DFT results

MoAg (space group Cmmm) (-1.2% uniaxial strain along [100]) was studied in MACE-MPA-0 (machine-learned potential) (remark: without LO-TO splitting), where its highest optical phonon frequency at Γ equals 171 cm^-1.
Within DFT (PBE), indium(II) sulfide (space group I4/mcm) (remark: without LO-TO splitting) is found to have a highest optical phonon frequency at Γ of 321 cm^-1. Measurements on InS (Pnnm) find a highest zone-centre phonon of 317.6 cm⁻¹ (single crystal, 300 K, Raman scattering).
Na₄Au₂CTe (space group Amm2) was studied in PET-OMAD-S (machine-learned potential) (remark: without LO-TO splitting), where its highest optical phonon frequency at Γ equals 604 cm^-1.
B2 caesium iodide was studied in PET-MAD-S 1.6 (machine-learned potential) (remark: without LO-TO splitting), where its highest optical phonon frequency at Γ equals 58 cm^-1. Experimentally, CsI (Pm-3m) has a highest zone-centre phonon of 63.7 cm⁻¹ (give or take 1.7).